Calculated properties

PBE predicts that V₃CAs (Cmcm, no. 63) has an average volume per atom of 12.2 Å^3/atom. Experiment gives it a volume of 12.21 Å³/atom (diffraction).

r2SCAN+U predicts that NiGe(BO3)2 (R-3) has an average volume per atom of 8.6 Å^3/atom.

r2SCAN+U predicts that Al₇CrO₁₀(OH)₄ (P1, no. 1) has an average volume per atom of 7.7 Å^3/atom.

HSE06 predicts that CaHfN₂ (I4₁/amd, no. 141) has an average volume per atom of 12.9 Å^3/atom.

PBE predicts that Tl₃GaF₆ (P2₁/c, no. 14) has an average volume per atom of 19.3 Å^3/atom.

r2SCAN+rVV10 predicts that Tl4AgInTe4 (I222) has an average volume per atom of 34.6 Å^3/atom.

r2SCAN+rVV10 predicts that Na₂Nb₄O₇(SeO₃)₄ (P-1, no. 2) has an average volume per atom of 14.2 Å^3/atom.

r2SCAN predicts that Sr₂Fe₅O₁₀ (P1, no. 1) has an average volume per atom of 11.4 Å^3/atom.

r2SCAN+D4 gives Ge₅Sb₂Te₅ (Cm, no. 8) an average volume per atom of 28.6 Å^3/atom.

r2SCAN+rVV10 gives Li₄TiS₄ (I-42m, no. 121) an average volume per atom of 20.1 Å^3/atom.

r2SCAN+U gives FeAlF6 (Imma) an average volume per atom of 15.6 Å^3/atom.

HSE06+D3 gives CsLu2BiSe6 (Cm) an average volume per atom of 28.6 Å^3/atom.

HSE06+D3 predicts that Pt2GeS6 (P-31m) has an average volume per atom of 18.1 Å^3/atom.

r2SCAN gives OsSeS (Pca2₁, no. 29) an average volume per atom of 16.4 Å^3/atom.

r2SCAN+U predicts that ScVO₄ (Cmcm, no. 63) has an average volume per atom of 13.0 Å^3/atom. In experiments on ScVO4 (I41/amd), the volume is 11.72 Å³/atom (diffraction).

PBEsol predicts that Zn₄Ni₂GeO₈ (I4/mmm, no. 139) has an average volume per atom of 9.9 Å^3/atom.

r2SCAN gives LaNbF8 (Cccm) an average volume per atom of 18.1 Å^3/atom.

r2SCAN+U gives Ni₉O₈F₂ (C2/m, no. 12) an average volume per atom of 9.7 Å^3/atom.

PBE predicts that Li₅C₃S₂ (P-3m1, no. 164) has an average volume per atom of 16.0 Å^3/atom.

r2SCAN+U predicts that CsMnCl3 (R-3m) has an average volume per atom of 28.5 Å^3/atom. When it is measured, the volume is 27.94 Å³/atom (diffraction).

r2SCAN gives Bi₃ThO₄F₅ (P4, no. 75) an average volume per atom of 14.9 Å^3/atom.

r2SCAN gives Re2CuAl2 (I4/mmm) an average volume per atom of 13.8 Å^3/atom.

HSEsol gives BaY₂Se₄ (C2/m, no. 12) an average volume per atom of 31.8 Å^3/atom.

r2SCAN+rVV10 gives RhNbI₇ (C2/m, no. 12) an average volume per atom of 33.5 Å^3/atom.